| crystal | space group | case | functional | result | experimental value |
|---|---|---|---|---|---|
| monoclinic Cu₂ZnSiSe₂S₂ | C2 | - | DFT (r2SCAN) | electronic dielectric constant 7.48; lowest zone-centre optical mode frequency 73 cm-1; top of the phonon spectrum at Γ with the LO–TO correction applied 502 cm-1; mean polar phonon frequency 182 cm-1 | - |
| NaHgIn4 | Cmmm | (151) surface | DFT (r2SCAN) | surface energy γ 0.36 J m-2 | - |
| orthorhombic MgGeN₂ | - | - | r2SCAN+rVV10 | lattice thermal conductivity along the most conductive direction at 300 K (BTE, r2SCAN) 68.73 W m-1 K-1 | - |
| triclinic Cu₂ZnSnTeSe₃ | P1 | - | hybrid DFT (HSE06) | computed smallest direct gap 0.72 eV | - |
| Mg2ZnBN3 | P63/mmc | - | Boltzmann equation in the hybrid HSE06 | off-diagonal share of the lattice thermal conductivity at 300 K in an HSE06 BTE calculation 0.60 %; ratio of κL along the most conductive direction to that along the least conductive at 300 K (Boltzmann transport, HSE06) 2.28; phonon thermal conductivity κph in the direction where it is lowest, from the Boltzmann equation with HSE06 at 300 K 17.68 W m-1 K-1; average phonon linewidth as a percentage of frequency at 300 K from a BTE calculation at the HSE06 level 0.56 %; directionally averaged HSE06 κL at 300 K 32.7 W m-1 K-1 | - |
| tetragonal ZnSiP₂ | P4̄m2 | - | hybrid DFT (HSE06) | computed smallest direct gap 1.46 eV | ZnSiP2 (I-42d): smallest direct gap = 2.96 eV (300 K, electroreflectance) |
| tetragonal KCuO | I4/mmm | - | r2SCAN+U+rVV10 | computed bandgap energy 1.96 eV | - |
| tetragonal SrRuB | P4/nmm | - | r2SCAN with the coupling to phonons | Sommerfeld constant from r2SCAN with any spin-orbit coupling correction included 5.33 mJ/(mol K²) | - |
| CaC2-type BaO₂ | - | gap: own, wavelength: 589, thickness: 500 | r2SCAN with independent particles and r2SCANh's gap, at 589 nm | index of refraction at λ = 589 nm (if hν is below the direct bandgap) 1.855; Δn at 589 nm (for hν < direct Eg) 0.132 | - |
| cubic Sr₃Ir₄Ga₄ | I4̄3m | - | DFT (r2SCAN) | shear modulus μ 46 GPa; elastic modulus 121 GPa | - |
| YInO3 | Pnma | - | r2SCAN, harmonic | min ω_opt(Γ) (r2SCAN, < 0 if imaginary) 46 cm-1; r2SCAN maximum zone-center phonon frequency without the nonanalytic correction 630 cm-1; lowest cell-doubling phonon frequency (r2SCAN, negative if imaginary) -30 cm-1; largest imaginary phonon frequency (r2SCAN, given as negative, 0 if none) -30 cm-1; highest lattice vibrational frequency from the r2SCAN meta-GGA 663 cm-1 | YInO3 (P63cm): highest zone-centre phonon = 611 cm⁻¹ (powder, 295 K, Raman) |
| rhombohedral NaLuO₂ | R3̄m | - | DFT (r2SCAN) | mean atomic volume 13.1 A^3/atom | - |
| monoclinic K₃Ag₂ | C2/c | - | r2SCAN+rVV10 | intraband plasma frequency for a-axis polarisation 2.67 eV; ωp,b 2.34 eV; c-axis plasma frequency 2.38 eV; intraband plasma frequency maximised over crystal directions 2.72 eV | - |
| hexagonal YCo₅ | P6/mmm | - | DFT (r2SCAN) | maximum atomic magnetic moment μ_max 1.86 μ_B; volume magnetization μ0M 1.12 T; unsigned degree of spin polarisation at EF 79 % | ordered moment = 1.74 μB (CaCu5 type, for Co, neutron diffraction), saturation magnetisation = 1.06 T (CaCu5 type, 298 K) |
| hexagonal Ti₅CuSb₃ | P6₃/mcm | - | DFT (r2SCAN) | net magnetic moment μ 0.00 μ_B/atom | - |
| Fe3GaGe2 | P6/mmm | - | DFT (r2SCAN) | maximum atomic magnetic moment μ_max 2.24 μ_B; volume magnetization μ0M 0.00 T; unsigned degree of spin polarisation at EF 0.00 %; energy advantage of parallel spin alignment over the best alternative arrangement -39 meV per magnetic atom | - |
| tetragonal zircon BiVO₄ | I4₁/amd | - | DFT (r2SCAN) | lattice thermal conductivity κa at 300 K from r2SCAN BTE calculations 1.57 W m-1 K-1; κL along b at 300 K (r2SCAN, phonon BTE) 1.57 W m-1 K-1; c-axis κ_lat at 300 K from first-principles Boltzmann transport (r²SCAN) 2.53 W m-1 K-1; phonon mean free path at 50% cumulative lattice thermal conductivity at 300 K (BTE, r2SCAN) 4.0 nm; lattice contribution to the thermal conductivity at 300 K (directional average, single isotope per element, r2SCAN + BTE) 1.89 W m-1 K-1; four-phonon scattering fraction for heat-carrying modes at 300 K from the Boltzmann transport equation with r2SCAN 17.9 % | BiVO4 (C2/c): thermal conductivity = 1.74 W/(m K) (polycrystal, 96% dense, 295 K, laser flash diffusivity with DSC heat capacity) |
| α-K₂CO₃ | - | - | DFT (r2SCAN) | formation energy per atom -1.90 eV/atom | K2CO3 (P21/c): formation enthalpy = -1150 kJ/mol, or -1.986 eV/atom (298 K) |
| tetragonal CuGaTe₂ | I4̄2d | temperature: 300 | Boltzmann equation in PET-MAD, on a structure that the potential relaxed and DFT didn't | average κL at 300 K (MLIP, BTE) 12.22 W m-1 K-1; BTE-calculated κ_latt in the direction of easiest heat flow at 300 K (ML interatomic potential) 12.25 W m-1 K-1; min. principal κL (300 K, BTE, MLIP) 12.14 W m-1 K-1; max-to-min anisotropy ratio of the phonon thermal conductivity at 300 K from BTE calculations with a machine-learned force field 1.01; average lattice thermal conductivity without isotope scattering at 300 K from the Boltzmann transport equation with a machine-learned interatomic potential 12.49 W m-1 K-1; mean ratio of phonon linewidth to phonon frequency at 300 K from the Boltzmann equation with MLIP force constants 1.02 % | thermal conductivity = 0.064 W/(cm K) (chalcopyrite) |
| orthorhombic BaCO₃ | Pnma | - | Boltzmann equation in r2SCAN | relative coherence contribution to the lattice thermal conductivity at 300 K (BTE, r2SCAN) 7.57 %; lattice thermal conductivity anisotropy κ_max/κ_min at 300 K (r2SCAN) 1.11; lowest directional κL at 300 K (r2SCAN) 2.38 W m-1 K-1; mean relative phonon linewidth at 300 K (r2SCAN) 3.9 %; isotropic average of the lattice thermal conductivity tensor at 300 K (Boltzmann transport, r2SCAN meta-GGA) 2.54 W m-1 K-1 | thermal conductivity = 2.3 W/(m K) (polycrystal, 99% dense, 308 K, steady state) |
| orthorhombic Er₂NiSn₆ | Cmmm | - | anisotropic Eliashberg theory in r2SCAN | anisotropic Eliashberg Tc (r2SCAN) 0.0 K | - |
| orthorhombic Hf₃O₃N₂ | Cmcm | - | hybrid DFT (HSE06) | computed smallest direct gap 4.74 eV | - |
| CoBe2 | Fd-3m | - | r2SCAN, with independent particles | film extinction coefficient at 193 nm 1.64; index of refraction of the film at 193 nm 1.53; absorber thickness for OD = 3 at λ = 193 nm 66 nm | - |
| Sr4ZrO6 | R-3c | - | an optimally tuned hybrid (PBE-based, with a spin-orbit correction) | computed lowest direct band gap minus fundamental band gap from the optimally tuned hybrid 0.05 eV | - |